{"formula": "PbSrZr2O6", "sg": "P4/mmm", "case": "at 9 GPa", "xc": "DFT (PBE)", "a-axis length [Å]": 4.106, "c-axis lattice parameter [Å]": 8.217, "volumetric mass density [g/cm³]": 6.872, "mean NN distance [Å]": 2.218, "smallest first-neighbour distance of zirconium [Å]": 2.046, "longest Zr bond length in the first coordination shell [Å]": 2.063}
{"formula": "lanthanum lutetium oxide", "sg": "R-3c, No. 167", "xc": "DFT (PBEsol)", "a-axis length [Å]": 5.902, "c-axis lattice parameter [Å]": 14.17, "volumetric mass density [g/cm³]": 8.432, "mean NN distance [Å]": 2.198}
{"formula": "Sn5Si3", "sg": "Cm", "xc": "DFT (r2SCAN)", "a-axis length [Å]": 16.14, "lattice constant b [Å]": 4.329, "c-axis lattice parameter [Å]": 7.510, "volumetric mass density [g/cm³]": 4.838, "mean NN distance [Å]": 2.632, "angle β between the conventional lattice vectors a and c [°]": 117.6}
{"formula": "Ge4Ni7PdSi4", "sg": "Pm, No. 6", "xc": "DFT (r2SCAN)", "a-axis length [Å]": 5.310, "lattice constant b [Å]": 6.778, "c-axis lattice parameter [Å]": 5.772, "volumetric mass density [g/cm³]": 7.355, "mean NN distance [Å]": 2.304, "angle β between the conventional lattice vectors a and c [°]": 90.15}
{"formula": "BrClCs2I4Sn", "sg": "I4mm, No. 107", "case": "under biaxial strain of +3% in the (001) plane", "xc": "DFT (r2SCAN)", "a-axis length [Å]": 8.479, "c-axis lattice parameter [Å]": 11.01, "volumetric mass density [g/cm³]": 4.225, "mean NN distance [Å]": 3.028, "smallest first-neighbour distance of bromine [Å]": 2.641, "longest Br bond length in the first coordination shell [Å]": 2.641}
{"formula": "BaCdFP", "sg": "P4/nmm, No. 129", "case": "under biaxial strain of +3% in the (001) plane", "xc": "DFT-LDA", "a-axis length [Å]": 4.380, "c-axis lattice parameter [Å]": 8.887, "volumetric mass density [g/cm³]": 5.837, "mean NN distance [Å]": 2.640, "smallest first-neighbour distance of cadmium [Å]": 2.686, "longest Cd bond length in the first coordination shell [Å]": 3.097, "experimental value": "unstrained BaCdFP (P4/nmm): a = 4.33 Å (powder)"}
{"formula": "AlGa3P4", "sg": "R3m, No. 160", "xc": "DFT (PBE)", "a-axis length [Å]": 3.893, "c-axis lattice parameter [Å]": 76.25, "volumetric mass density [g/cm³]": 3.584, "mean NN distance [Å]": 2.382, "smallest first-neighbour distance of gallium [Å]": 2.382, "longest Ga bond length in the first coordination shell [Å]": 2.389}
{"formula": "NiO5Ti2", "sg": "Cmcm, No. 63", "xc": "PBE+U", "a-axis length [Å]": 3.802, "lattice constant b [Å]": 9.696, "c-axis lattice parameter [Å]": 10.07}
{"formula": "AlAu2GaS4", "sg": "I-4, No. 82", "case": "at 1.5 GPa", "xc": "DFT (PBE)", "a-axis length [Å]": 5.632, "c-axis lattice parameter [Å]": 10.64, "volumetric mass density [g/cm³]": 6.091, "mean NN distance [Å]": 2.337, "smallest first-neighbour distance of sulfur [Å]": 2.274, "longest S bond length in the first coordination shell [Å]": 2.507}
{"formula": "hcp magnesium", "case": "at 6 GPa", "xc": "DFT (r2SCAN)", "a-axis length [Å]": 3.052, "c-axis lattice parameter [Å]": 4.940, "volumetric mass density [g/cm³]": 2.026, "mean NN distance [Å]": 3.034, "smallest first-neighbour distance of magnesium [Å]": 3.034, "longest Mg bond length in the first coordination shell [Å]": 3.052, "experimental value": "Mg (hcp, P63/mmc) at ambient pressure: a = 3.209, c = 5.213 Å (293 K); Mg (hex, P63/mmc) at ambient pressure: density = 1.74 g/cm³"}
{"formula": "In4MgO8Zn", "sg": "F-43m, No. 216", "xc": "DFT (PBE)", "a-axis length [Å]": 9.036, "volumetric mass density [g/cm³]": 6.095, "mean NN distance [Å]": 2.095, "smallest first-neighbour distance of zinc [Å]": 2.053, "longest Zn bond length in the first coordination shell [Å]": 2.053}
{"formula": "SSeSn", "sg": "P1, No. 1", "case": "under biaxial strain of -0.5% in the (001) plane", "xc": "PBE+D3(BJ)", "a-axis length [Å]": 6.467, "lattice constant b [Å]": 6.468, "c-axis lattice parameter [Å]": 7.017, "volumetric mass density [g/cm³]": 5.305, "mean NN distance [Å]": 2.622, "smallest first-neighbour distance of selenium [Å]": 2.695}
{"formula": "Cu2InO4Sc", "sg": "P-3m1, No. 164", "case": "under biaxial strain of +0.75% in the (11-20) plane", "xc": "DFT (PBE)", "a-axis length [Å]": 3.315, "c-axis lattice parameter [Å]": 11.67, "volumetric mass density [g/cm³]": 5.282, "mean NN distance [Å]": 1.936, "smallest first-neighbour distance of copper [Å]": 1.848, "longest Cu bond length in the first coordination shell [Å]": 1.868}
{"formula": "Sc3Al2InN6", "sg": "C2/m", "case": "-1.5% biaxial strain in the (001) plane", "xc": "DFT (PBEsol)", "a-axis length [Å]": 9.669, "lattice constant b [Å]": 4.317, "c-axis lattice parameter [Å]": 6.248, "volumetric mass density [g/cm³]": 5.189, "mean NN distance [Å]": 2.090, "smallest first-neighbour distance of nitrogen [Å]": 2.019}
{"formula": "Co2GeNi2Pb", "sg": "P3m1, No. 156", "case": "at 5 GPa", "xc": "DFT (PBEsol)", "a-axis length [Å]": 4.001, "c-axis lattice parameter [Å]": 5.436, "volumetric mass density [g/cm³]": 11.35, "mean NN distance [Å]": 2.367}
{"formula": "C16 Zr2Ni", "sg": "I4/mcm", "xc": "DFT (PBE)", "a-axis length [Å]": 6.503, "c-axis lattice parameter [Å]": 5.235, "volumetric mass density [g/cm³]": 7.235, "mean NN distance [Å]": 2.715, "smallest first-neighbour distance of zirconium [Å]": 2.763, "longest Zr bond length in the first coordination shell [Å]": 3.442, "experimental value": "a = 6.483, c = 5.267 Å (CuAl2 (C16) type, 298 K), density = 7.234 g/cm³ (single crystal, 293 K)"}
{"formula": "Ga2Ge3Te6", "sg": "R3m, No. 160", "case": "under biaxial strain of +3% in the (0001) plane", "xc": "rev-vdW-DF2", "a-axis length [Å]": 4.235, "c-axis lattice parameter [Å]": 59.37, "volumetric mass density [g/cm³]": 6.066, "mean NN distance [Å]": 2.856, "smallest first-neighbour distance of tellurium [Å]": 2.834, "longest Te bond length in the first coordination shell [Å]": 3.022}
{"formula": "WTeMoO9", "sg": "Amm2", "xc": "DFT (PBE)", "a-axis length [Å]": 3.821, "lattice constant b [Å]": 5.401, "c-axis lattice parameter [Å]": 16.20, "volumetric mass density [g/cm³]": 5.479, "mean NN distance [Å]": 1.907}
{"formula": "HfO8TiZr2", "sg": "I-42m, No. 121", "case": "uniaxial strain ∥ [001]: +0.8%", "xc": "DFT (PBE)", "a-axis length [Å]": 5.058, "c-axis lattice parameter [Å]": 10.62, "volumetric mass density [g/cm³]": 6.562, "mean NN distance [Å]": 1.987, "smallest first-neighbour distance of titanium [Å]": 1.860, "longest Ti bond length in the first coordination shell [Å]": 1.860}
{"formula": "HfZrO4", "sg": "P-4m2", "case": "at 4 GPa", "xc": "DFT (PBE)", "a-axis length [Å]": 3.586, "c-axis lattice parameter [Å]": 5.195, "volumetric mass density [g/cm³]": 8.297, "mean NN distance [Å]": 2.071, "smallest first-neighbour distance of oxygen [Å]": 2.065, "longest O bond length in the first coordination shell [Å]": 2.076}
{"formula": "alpha-AlHO2", "xc": "PBE+D3(BJ)", "a-axis length [Å]": 9.440, "lattice constant b [Å]": 2.853, "c-axis lattice parameter [Å]": 4.384, "volumetric mass density [g/cm³]": 3.375, "mean NN distance [Å]": 1.373, "shortest interatomic distance involving Al [Å]": 1.867, "experimental value": "a = 9.421, b = 2.845, c = 4.401 Å (diffraction, on the paper's own axes), density = 3.39 g/cm³ (diaspore, single crystal, natural crystal, Turkey)"}
{"formula": "pyrargyrite silver thioantimonite", "case": "at 0.5 GPa", "xc": "DFT (PBE)", "a-axis length [Å]": 10.89, "c-axis lattice parameter [Å]": 9.505, "volumetric mass density [g/cm³]": 5.529, "mean NN distance [Å]": 2.444, "smallest first-neighbour distance of sulfur [Å]": 2.434, "longest S bond length in the first coordination shell [Å]": 2.501, "experimental value": "Ag3SbS3 (pyrargyrite, R3c) at ambient pressure: a = 11.06, c = 8.73 Å, density = 5.85 g/cm³ (298 K)"}
{"formula": "WMoGeSi3", "sg": "P4mm", "xc": "DFT (PBE)", "a-axis length [Å]": 3.254, "c-axis lattice parameter [Å]": 15.97, "volumetric mass density [g/cm³]": 8.580, "mean NN distance [Å]": 2.620, "smallest first-neighbour distance of silicon [Å]": 2.587, "longest Si bond length in the first coordination shell [Å]": 2.777}
{"formula": "Cd3Se2Te", "sg": "Cmc21, No. 36", "case": "under biaxial strain of +2% in the (010) plane", "xc": "DFT (PBEsol)", "a-axis length [Å]": 4.489, "lattice constant b [Å]": 23.32, "c-axis lattice parameter [Å]": 7.063, "volumetric mass density [g/cm³]": 5.595, "mean NN distance [Å]": 2.685, "smallest first-neighbour distance of cadmium [Å]": 2.659}